[HSE06] ordered Sn0.5Ge0.5P2Te4 (space group C2/m): theoretical VBM–CBM gap = 0.31 eV
[PBEsol] Cu4NiPdZn6 (space group I4/mmm): theoretical VBM–CBM gap = 0.00 eV
[HSE06+D3] C2H6Hg (space group P2_1/c), +2.25% shear, axes [001] and [010]: theoretical VBM–CBM gap = 5.23 eV
[HSE06] STe5Zn6 (space group P3m1), under biaxial strain of -3% in the (10-10) plane: theoretical VBM–CBM gap = 1.38 eV
[mBEEF] BCuRh2Sc (space group P4/mmm): theoretical VBM–CBM gap = 0.00 eV
[HSE06] F8Mg2NiSr (space group P2/m), parallel magnetic moments: theoretical VBM–CBM gap = 6.37 eV
[r²SCAN+rVV10] ordered Mg0.25Cd0.75S0.75Se0.25 (space group Pmmm): theoretical VBM–CBM gap = 0.39 eV
[HSE06] ordered Mg0.5Hg0.25Zn0.25Se0.75S0.25 (space group Cm), at a pressure of 4.5 GPa: theoretical VBM–CBM gap = 2.47 eV
[LDA] CuGe2MnSr (space group I-4m2), +3% strain applied along the [001] axis: theoretical VBM–CBM gap = 0.00 eV
[HSE06] CuGeLu3S7 (space group P6_3), at a pressure of 5 GPa: theoretical VBM–CBM gap = 2.82 eV
[HSE06] AlNF (space group C2/m): theoretical VBM–CBM gap = 1.54 eV
[AM05] Hf2Pd3Si4 (space group P-3m1): theoretical VBM–CBM gap = 0.00 eV
[HSE03] CdMg3S4 (space group Pmm2): theoretical VBM–CBM gap = 3.41 eV
[HSE06] Au3GaMn (space group P2_1/m), without spin polarization: theoretical VBM–CBM gap = 0.00 eV
[HSE06] Ag2GeS3 (space group Cc), +3% biaxial (001) strain at constant perpendicular cell length: theoretical VBM–CBM gap = 1.29 eV [experiment: unstrained Ag2GeS3 (Cmc21): band gap 1.98 eV (optical absorption edge)]
[PBEsol] AuCoInSb (space group Pm), 50% unlike-species pairs, Pm ordering: theoretical VBM–CBM gap = 0.00 eV